formula & symmetry & case & expt. & theory & V/N [Å³/atom] \\
\hline
intermetallic Sc$_{3}$Pd$_{2}$Ni & P4/mmm, no. 123 & - & - & DFT-HSE06 & 17.3 \\
strontium zirconium aluminum oxide (Sr$_{2}$ZrAlO$_{6}$) & Fm$\bar{3}$m, no. 225 & - & - & MACE-MPA-0 (machine-learned potential) & 12.9 \\
intermetallic Ti$_{2}$MoCu & Fm$\bar{3}$m, no. 225 & - & - & DFT-PBEsol & 14.5 \\
intermetallic ZrAuIn & F$\bar{4}$3m, no. 216 & -2.25% biaxial strain in the (111) plane & - & vdW-DF3-opt2 & 21.8 \\
delafossite silver aluminum oxide & R$\bar{3}$m, no. 166 & - & AgAlO2 (P63/mmc): volume 11.09 Å³/atom (diffraction) & vdW-DF & 11.9 \\
intermetallic SmIrPt & Imma, no. 74 & - & - & DFT-r2SCAN & 18.8 \\
intermetallic ScZrAl & P4/nmm, no. 129 & - & - & DFT-r2SCAN & 21.0 \\
Na$_{2}$HOCl & P2$_{1}$/m, no. 11 & - & - & DFT-PBEsol & 15.0 \\